Calculated properties

Formula, Symmetry, System, Functional, Remark, Result, expt.
ScInN2, P-4m2, 1 + 1 superlattice, TASK, -, reciprocal of the direction-averaged inverse hole effective mass 1.202 m_0, -
MgMnW2O8, P-1, 2 + 2 superlattice, PBEsol, not the ground state; doubtful, reciprocal of the direction-averaged inverse hole effective mass 1.490 m_0, -
Hf6FeSe2, P-62m, -, rVV10, -, ΔHf -0.50 eV/atom, -
MgPb2SnS4, C2/m, -, HSE06, -, theoretical bandgap energy 0.86 eV, -
SnGeSe4, I-4, 1 + 1 superlattice, DD-PBE0, -, median optical transition energy 5.444 eV, -
Cu2GeS3, Imm2, -, r2SCAN, -, ΔHf -0.42 eV/atom, "Cu2GeS3 (Cc): formation enthalpy -213.7 kJ/mol (298 K, EMF)"
Y3ZnN, Pm-3m, -, rSCAN, -, theoretical bandgap energy 0.00 eV, -
MnP-type NiSi, Pnma, -, SOGGA, -, volume per atom 11.7 Å^3/atom, volume 12.15 Å³/atom (diffraction)
YScN2, P4/mmm, 1 + 1 superlattice, HSE06, -, volume per atom 13.0 Å^3/atom, -
Mn2Co4AlGe, P4/nmm, 2 + 2 superlattice, MGGAC, -, D(E) averaged from about 0.4 eV below to about 0.4 eV above EF 0.522 states/eV per atom; spin polarization P close to the Fermi level 34.68 %; highest spin moment of any atom 3.226 μ_B, -
ZrRu2Ge2, I4/mmm, -, r2SCAN, -, volume per atom 16.6 Å^3/atom, -
Sn4SSe3, Pm, -, rev-vdW-DF2, -, electron band mass 0.21 m_0, -
Sc2Fe2CoAl, C2/m, -, rMS-RPBEl, -, D(E) averaged from about 0.4 eV below to about 0.4 eV above EF 0.722 states/eV per atom; spin polarization P close to the Fermi level -14.20 %; highest spin moment of any atom 1.881 μ_B, -
Ca2Ir2In, Immm, -, r2SCAN, -, volume per atom 22.1 Å^3/atom, -
Ti3Ag3Pt2, R-3m, 1 + 1 superlattice, r2SCAN, -, D(E) averaged from about 0.4 eV below to about 0.4 eV above EF 1.015 states/eV per atom, -
Ta2Zr2In2AlGa, P4mm, 1 + 1 superlattice, HSE06, -, theoretical bandgap energy 0.00 eV, -